[LDA] rutile O2W, (001)-plane biaxial strain: +1.2%: volume = 10.9 Å3/atom; vs observed: unstrained O2W (P21/c): volume 11.09 Å³/atom (diffraction)
[PBE] O4TiV (Cmmm, No. 65): volume = 10.4 Å3/atom
[SevenNet-0+D3(BJ) (machine-learned potential)] ordered Ge0.5Si0.5O2 (P63mc, No. 186): volume = 19.0 Å3/atom
[PBE+U] Na4AuCoO5 (Cmcm): volume = 13.5 Å3/atom; vs observed: Na4AuCoO5 (P21/m): volume 12.99 Å³/atom (diffraction)
[MACE-MPA-0 (machine-learned potential)] As5Ga3In4P2 (R3m, No. 160), (0001)-plane biaxial strain: -1.2%: volume = 26.0 Å3/atom
[PBE+D3(BJ)+U] 2H-AlAuO2 (P63/mmc, No. 194): volume = 11.2 Å3/atom
[PBEsol] BiI6InK2 (Fm-3m, No. 225): volume = 46.9 Å3/atom
[LDA] PdPtSi2 (Pmc21, No. 26): volume = 14.6 Å3/atom
[EAM (force field)] Cu3Ni2 (C2/m, No. 12), (001)-plane biaxial strain: -2.4%: volume = 11.4 Å3/atom
[LDA] EuSi6 (Cmcm, No. 63): volume = 17.9 Å3/atom
[revPBE+D3(BJ)] w-BN (P63mc): volume = 5.8 Å3/atom; vs observed: BN (F-43m): volume 5.91 Å³/atom (diffraction)
[PBEsol] Ag3In5 (Amm2, No. 38): volume = 21.2 Å3/atom
[SevenNet-l3i5 (machine-learned potential)] ferrite (Fe): volume = 11.5 Å3/atom; vs observed: volume 11.64 Å³/atom (10 K, diffraction)
[rev-vdW-DF2] PbGeAs2 (R3m): volume = 31.8 Å3/atom
[PET-OMAD-S (machine-learned potential)] LiLaAg2 (P4/mmm), -1.6% uniaxial strain along [110]: volume = 22.9 Å3/atom
[PET-MAD-S 1.6 (machine-learned potential)] L21 Cu2InLu: volume = 17.1 Å3/atom; vs observed: volume 17.24 Å³/atom (diffraction)